First-principles data

* barium vanadium oxide (BaV6O11) [No. 194]: HSEsol local spin moment on V 1.49 μ_B
* fluorite calcium difluoride: r2SCAN ε(0) 7.2 [experimental value: static permittivity = 6.8 (at 100 kHz)]
* rhombohedral neodymium aluminum oxide: r2SCANh high-frequency dielectric constant ε∞ 4.08
* cubic rubidium hexaiodotellurate(IV): PBE+D3 lattice parameter a 11.572 Å
* sodium vanadium oxide (NaV2O4) [No. 15]: AM05 total magnetic moment per atom 0.00 μ_B/atom
* cubic Laves phase Cr2Nb: r2SCAN+rVV10 local spin moment on Nb 0.00 μ_B, local spin moment on Cr 0.00 μ_B
* ClMoNa3O4 [No. 129]: vdW-DF2 V/N 17.1 Å³ per atom [experimental value: volume = 16.66 Å³/atom (296 K, diffraction)]
* CoB (cobalt monoboride) [No. 62]: RPBE lattice parameter a 5.204 Å, b-axis lattice constant 3.078 Å, unit-cell edge length c 3.940 Å [experimental value: a = 5.243, b = 3.037, c = 3.948 Å (diffraction, on the paper's own axes)]
* rock-salt zirconium monocarbide: optB88-vdW lattice parameter a 4.711 Å [experimental value: a = 4.685 Å]
* γ-cuprous bromide, r2SCAN-optimized structure: LC-ωPBE calculated minimum vertical gap between the valence and conduction bands 7.07 eV [experimental value: band gap = 2.91 eV (γ, 298 K, direct)]
* baddeleyite (zirconium oxide): HSE06 V/N 11.7 Å³ per atom [experimental value: volume = 11.74 Å³/atom (diffraction)]
* L12 Rh3Th: SCAN total magnetic moment per atom 0.00 μ_B/atom
* defect chalcopyrite mercury indium selenide, structure relaxed with r2SCAN+rVV10: mBJ calculated band gap 1.48 eV [experimental value: band gap = 1.58 eV (experimental column of Table 2)]
* KO6Te2Y [No. 62]: r2SCAN0 lattice parameter a 13.595 Å, b-axis lattice constant 5.978 Å, unit-cell edge length c 8.564 Å [experimental value: a = 13.563, b = 5.991, c = 8.56 Å (298 K, diffraction, on the paper's own axes)]
* InI (indium monoiodide) [No. 63]: LDA V/N 33.0 Å³ per atom [experimental value: volume = 37.35 Å³/atom (diffraction)]
* delafossite CuFeO2 [R-3m]: r2SCAN+rVV10 formation energy -1.24 eV/atom [experimental value: formation enthalpy = -127.3 kcal/mol, or -1.38 eV/atom (single crystal, 298 K)]
* D023 hafnium trialuminide [No. 139]: HSEsol lattice parameter a 3.959 Å, unit-cell edge length c 17.039 Å [experimental value: a = 3.89 Å (TiAl3 type (DO22), high-temperature form)]
* rhombohedral bismuth triselenide [No. 166]: r2SCAN0 lattice parameter a 4.141 Å, unit-cell edge length c 30.142 Å [experimental value: a = 4.14, c = 28.7 Å (tetradymite, 298 K)]
* silver palladium oxide (Ag2PdO2) [No. 71], r2SCAN-optimized structure: QSGW calculated minimum vertical gap between the valence and conduction bands 2.56 eV
* rock-salt lithium chloride: BEEF-vdW isotropic shear modulus 21.3 GPa, effective isotropic Young modulus Y 52.5 GPa, isotropic Poisson ratio ν 0.230, stiffness matrix element C11 52.7 GPa, stiffness matrix element C12 22.3 GPa, stiffness matrix element C13 22.3 GPa [experimental value: shear modulus = 20.04 GPa (rock salt, 300 K, Hill average of single-crystal constants, ultrasonic pulse), Young's modulus = 47.97 GPa (NaCl structure, polycrystal, 298 K, Voigt-Reuss-Hill average of single-crystal constants, from single-crystal elastic constants), Poisson's ratio = 0.245 (298 K), C11 = 48.99 GPa (NaCl type, single crystal, 299 K), C12 = 22.8 GPa (single crystal, 300 K)]
* K2SiO3 [P21/c]: PET-MAD (a learned potential that was trained on r2SCAN), at its own relaxed structure and not DFT's V/N 16.7 Å³ per atom [experimental value: volume = 16.80 Å³/atom (diffraction)]
* SiI4 (tetraiodosilane) [No. 205]: r2SCAN formation energy -0.43 eV/atom [experimental value: formation enthalpy = -199.3 kJ/mol (298 K)]
* cesium thulium cadmium telluride (CsTmCdTe3) [No. 63]: vdW-DF-cx formation energy -1.07 eV/atom
* BiO12P3Pb3 [No. 9]: rVV10 calculated band gap 3.53 eV